DFT results

formula  space group  case  functional  remark  result  experiment
ferroelectric lithium tantalate  -  Li-site Re, 1 in every 8 substituted  optB88-vdW  -  calculated widest band gap in the vicinity of the Fermi level 1.780 eV; calculated HOMO-LUMO gap 1.473 eV  undoped LiTaO3 (R3c): band gap 4.53 eV (powder, diffuse reflectance)
tribarium silicate  I4/mcm  -  HSE06  -  calculated widest band gap in the vicinity of the Fermi level 5.043 eV; calculated HOMO-LUMO gap 5.043 eV  -
Zr2Sn3S3Se7  P1  -  HSE06+D3(BJ)  -  calculated widest band gap in the vicinity of the Fermi level 0.635 eV; calculated HOMO-LUMO gap 0.635 eV  -
pyrite platinum diphosphide  -  -  WC  -  calculated widest band gap in the vicinity of the Fermi level 1.034 eV; calculated HOMO-LUMO gap 1.034 eV  -
MgGeP2  I-42d  Sn substituting for P, 1 in 16  DD-r²SCANH  -  calculated widest band gap in the vicinity of the Fermi level 1.095 eV; calculated HOMO-LUMO gap 1.095 eV; total spin magnetic moment of the cell 1 Bohr magnetons; largest atomic spin magnetic moment 0.241 Bohr magnetons  undoped MgGeP2 (sphalerite, F-43m): band gap 2.0 eV
Gd2O3  Ia-3  Rh substituting for Gd (site 1 of 2), 1 in 16  B3LYP  -  calculated widest band gap in the vicinity of the Fermi level 4.134 eV; calculated HOMO-LUMO gap 4.134 eV; total spin magnetic moment of the cell 105 Bohr magnetons; largest atomic spin magnetic moment 6.910 Bohr magnetons  undoped Gd2O3 (cubic, Ia-3): band gap 5.4 eV
Bi1 H1 O6 Se2  -  neutral vacancy on the O sublattice (site 5 of 6) in a sheet, periodic cell with 30 atoms  HISS  -  calculated widest band gap in the vicinity of the Fermi level 3.832 eV; calculated HOMO-LUMO gap 3.832 eV  -
Cd5S3Se2  Immm  Cl substituting for S (site 1 of 2), 1 in 9  HSE06  -  calculated widest band gap in the vicinity of the Fermi level 0.716 eV; calculated HOMO-LUMO gap 0.000 eV  -
cesium iodate  Pmn2₁  -  AK13  -  calculated widest band gap in the vicinity of the Fermi level 3.970 eV; calculated HOMO-LUMO gap 3.970 eV  CsIO3 (R3m): band gap 4.2 eV (powder)
Hf3 O12 Sr4 Ti1  P1̄  O-site As (site 5 of 6), 1 in every 24 substituted  HSE06  doubtful  calculated widest band gap in the vicinity of the Fermi level 1.774 eV  -
β-rubidium silanide  -  -  HSE06  -  calculated widest band gap in the vicinity of the Fermi level 2.815 eV; calculated HOMO-LUMO gap 2.815 eV  -
BaGd2PdO5  P4/mbm  -  HSE06  -  calculated widest band gap in the vicinity of the Fermi level 4.102 eV; calculated HOMO-LUMO gap 4.102 eV; largest atomic spin magnetic moment 6.918 Bohr magnetons  -
PdTl2Br2Cl4  I4/mmm  Al substituting for Tl, 1 in 8  HSE06  doubtful  calculated widest band gap in the vicinity of the Fermi level 0.965 eV  -
Cd5ZnS3Se3  R3  -  mBJ  -  calculated widest band gap in the vicinity of the Fermi level 2.132 eV; calculated HOMO-LUMO gap 2.132 eV  -
Bi2 O9 Si3  P6₃/m  -  RS-DDH  -  calculated widest band gap in the vicinity of the Fermi level 5.998 eV; calculated HOMO-LUMO gap 5.998 eV  -
Co₃B₂O₆ kotoite  -  Co-site Fe (site 1 of 2), 1 in every 12 substituted  HSE06  not the ground state  calculated widest band gap in the vicinity of the Fermi level 3.158 eV; calculated HOMO-LUMO gap 3.158 eV; total spin magnetic moment of the cell 37 Bohr magnetons; largest atomic spin magnetic moment 3.587 Bohr magnetons  -
Ga1 In2 N8 Sc5  Cm  -  B3PW91  -  calculated widest band gap in the vicinity of the Fermi level 2.704 eV; calculated HOMO-LUMO gap 2.704 eV  -
Cl8 F1 Re3  C2/m  pair arrangement: intermediate  DSH  doubtful: the cell may not be fully relaxed  calculated widest band gap in the vicinity of the Fermi level 2.015 eV; calculated HOMO-LUMO gap 2.015 eV  -
Mg1 O3 V1  Cmcm  Mg-site Ca, 1 in every 6 substituted  PBE0  -  calculated widest band gap in the vicinity of the Fermi level 4.678 eV; calculated HOMO-LUMO gap 4.678 eV; total spin magnetic moment of the cell 6 Bohr magnetons; largest atomic spin magnetic moment 0.795 Bohr magnetons  -
tetragonal SrTiO3  I4/mcm  Pb substituting for Ti, 1 in 8  HSE06  -  calculated widest band gap in the vicinity of the Fermi level 3.504 eV; calculated HOMO-LUMO gap 3.504 eV  undoped SrTiO3 (perovskite, I4/mcm): band gap 3.26 eV (single crystal, 3 K, optical absorption)
Cd1 Cl4 Cu1 H8 O4  P1̄  neutral vacancy on the H sublattice (site 3 of 4), periodic cell with 36 atoms  SOGGA11  -  calculated widest band gap in the vicinity of the Fermi level 3.153 eV; calculated HOMO-LUMO gap 0.224 eV  -
In1 N7 Sc4 Y2  C2/m  neutral vacancy on the Y sublattice, periodic cell with 42 atoms  TM  -  calculated widest band gap in the vicinity of the Fermi level 1.088 eV; calculated HOMO-LUMO gap 0.000 eV  -
barium nickelate  P6₃mc  Ni-site Pd, 1 in every 6 substituted  optB88-vdW  -  calculated widest band gap in the vicinity of the Fermi level 1.138 eV; calculated HOMO-LUMO gap 1.138 eV  -
orthorhombic cadmium diphosphide  -  Cd-site Fe, dopant: Fe, 25%  HSE06  -  calculated widest band gap in the vicinity of the Fermi level 1.651 eV; calculated HOMO-LUMO gap 1.651 eV; total spin magnetic moment of the cell 4 Bohr magnetons; largest atomic spin magnetic moment 3.521 Bohr magnetons  undoped CdP2 (phase not stated): band gap 2.02 eV